Simulation summary

Experimentally, unstrained V2O3 (R-3c) has a volume of 9.88 Å³/atom (diffraction). At the DFT-PBEsol level, V2O3 [R-3m] (+1.6% biaxial strain in the (0001) plane) shows an average volume per atom of 18 Å³/atom.

At the PET-OMat-S+D3(BJ) (machine-learned potential) level, MoSTe [R3m, no. 160] (biaxially strained by +1.2% in the (0001) plane) shows an average volume per atom of 20 Å³/atom.

At the DFT-PBE level, Sn2Fe5HfGe2 [Cm, no. 8] (biaxially strained by +2% in the (100) plane) shows an average volume per atom of 17 Å³/atom.

According to DFT-PBE, Mn8TiZr3 [P3m1, no. 156] has an average volume per atom of 14 Å³/atom.

In experiments on Bi2MnCa (P4/nmm), the volume is 28.05 Å³/atom (diffraction). At the DFT-PBEsol level, Bi2MnCa [P4/nmm, no. 129] shows an average volume per atom of 26 Å³/atom.

At the SevenNet-l3i5 (machine-learned potential) level, PdPt2 [P63/mmc] shows an average volume per atom of 16 Å³/atom.

According to DFT-PBEsol, ZrOTe [P-4m2, no. 115] has an average volume per atom of 23 Å³/atom.

According to DFT-PBE, Cd2SeTe [P3m1] (-1.5% biaxial strain in the (0001) plane) has an average volume per atom of 32 Å³/atom.

At the DFT-PBEsol level, Ge5S2Se3 [Immm] (at 0.5 GPa) shows an average volume per atom of 20 Å³/atom.

At the EAM (force field) level, NiCo2Fe3 [Cmmm, no. 65] (biaxially strained by -2% in the (001) plane) (remark: doubtful: it relaxed to a cell whose proportions differ from the given one's by over 8%) shows an average volume per atom of 11 Å³/atom.

At the PET-OMat-S (machine-learned potential) level, V2Hf3CN4 [R3m, no. 160] shows an average volume per atom of 11 Å³/atom.

According to DFT (LDA), HfTiS4 [P-3m1] has an average volume per atom of 19 Å³/atom.

According to PET-MAD-S 1.6+D3(BJ) (machine-learned potential), tetragonal SrHfO3 [I4/mcm] has an average volume per atom of 14 Å³/atom.

According to DFT-PBE, VTiTa3C5 [I4mm, no. 107] (uniaxial strain ε = +0.75% along [001]) has an average volume per atom of 11 Å³/atom.

At the r2SCAN+rVV10 level, cubic perovskite MoPbO3 (at 4 GPa) shows an average volume per atom of 12 Å³/atom.

In the lab, unstrained SnHgCu2Se4 (I-42m) shows a volume of 24.25 Å³/atom (diffraction). According to DFT-PBE, SnHgCu2Se4 [I-4, no. 82] (biaxially strained by -1% in the (001) plane) has an average volume per atom of 25 Å³/atom.